Calculated properties

| compound | space group | case | measured | functional | remark | result |
|---|---|---|---|---|---|---|
| monoclinic BaO3Te | P2_1/m | - | - | Meep, on r2SCAN+rVV10 with the gap of HSE06 | - | metalens zone efficiency at 532 nm 26.8 % |
| tetragonal AgAlCd2Te4 | I-4 | - | - | r²SCAN | - | density 5.49 g/cc; energy above the convex hull of competing phases 5 meV per atom; E_coh 2.71 eV atom⁻¹ |
| rhombohedral As2STe2 | R-3m | - | - | strained cells' stresses (r2SCAN+D4) | - | AMSET input longitudinal modulus 64 GPa |
| yellow-phase RbSnI3 | Pnma | - | - | HSE06+D3 | - | E_form -1.02 eV atom⁻¹ |
| Sc3S4 | I4/mmm | - | - | r2SCAN, Reuss's bound at 300 K | - | r2SCAN-calculated K_Reuss at 300 K 84.4 GPa |
| La2Zn2O5 | Pnma | - | - | r2SCAN+rVV10 | - | E_form -2.77 eV atom⁻¹ |
| triclinic CaGe2O5 | - | - | - | DD-RSH-CAM with spin-orbit coupling | - | calculated difference between the lowest direct and fundamental band gaps (E_dir − Eg) in DD-RSH-CAM 0.04 eV |
| Li6Si2O7 | P-421m | start: r²SCAN | - | G0W0 from r2SCAN | - | min. Eg^dir (G0W0, r2SCAN start) 8.62 eV; energy difference between the lowest direct and fundamental quasiparticle gaps (G₀W₀, r²SCAN starting point) 0.19 eV |
| orthorhombic Au3BaCd2(221) surface | Cmcm | - | - | r²SCAN | - | surface energy per unit area 0.69 J/m2 |
| rhombohedral Br6Na2Re | R-3 | - | - | HSE06 with spin-orbit coupling where it matters, over all directions | without spin-orbit coupling | me* 4.44 m0 |
| ScSeBr | Pmmn | - | - | r2SCAN+rVV10 | - | calculated Eg 1.78 eV |
| rhombohedral Cu3NaTe2 | R-3m | - | - | r²SCAN | - | calculated smallest direct band-gap energy Eg,dir 0.62 eV |
| cubic AlCo6Sc12 | Im-3 | - | - | r²SCAN | - | net magnetic moment μ 0.05 μ_B/atom |
| orthorhombic LaPd4Y | Cmcm | - | - | r²SCAN | - | E_form -0.86 eV atom⁻¹ |
| orthorhombic Co3InZr3 | Cmcm | - | - | anisotropic Eliashberg theory in PBEsol | - | superconducting transition temperature from anisotropic Eliashberg theory 1.0 K |
| TaSb2 | C2/m | - | - | r2SCAN+rVV10 | - | atomic volume 22.5 A^3/atom |
| hexagonal Ag4CdSr | P-6m2 | - | - | r²SCAN | - | net magnetic moment μ 0.00 μ_B/atom |
| orthorhombic Hg3Li4Mg | Immm | - | - | derived from Eliashberg theory (on r2SCAN's linear response, with PBEsol's spin-orbit correction) | - | clean-limit depairing current density 4.5 MA/cm² |
| β-La2O6W | P2_12_12_1 | - | - | HSE06 | - | calculated Eg 4.84 eV |
| MoAlGe | P3212 | - | - | r²SCAN | - | frequency increase Δω of the highest Raman mode on a linear contraction of 1% 16.3 1/cm |
| tetragonal N3Sc2Zr | I4/mmm | - | - | r²SCAN | - | B0 232 GPa |
| trigonal NTaTi | P3m1 | - | - | r²SCAN | - | density 10.48 g/cc; DOS at the Fermi level 0.26 per eV per atom |
| monoclinic Nb3O9Sc | P2_1/m | - | - | r²SCAN | - | calculated smallest direct band-gap energy Eg,dir 3.33 eV |
| tetragonal AlNaSe2 | I-42d | - | AlNaSe2 (C2/c): volume 24.88 Å³/atom (diffraction) | r2SCAN+rVV10 | - | atomic volume 25.6 A^3/atom |